Crystal; Space group; Case; Functional; Result; experimental value
m-HfO2; -; +1.5% (100) biaxial strain; HSE06@PBE; calculated smallest direct gap 5.885 eV; unstrained HfO2 (monoclinic, P21/c): smallest direct gap = 5.61 eV (powder, 300 K, diffuse reflectance)
La2Si2O7; P21/m, No. 11; +1.5% (001) biaxial strain; r²SCAN; static permittivity 11.3; -
ReSSe; Imm2; -; PBE+D3(BJ); "density of states within about 0.4 eV of the Fermi level 0.557 states/eV per atom; spin polarisation near the Fermi level 12.61 %; largest spin moment on one atom 0.472 μB"; -
MoRu; P-6m2, No. 187; +1.6% (0001) biaxial strain; PBEsol; strain normal to the (0001) plane -1.056 %; -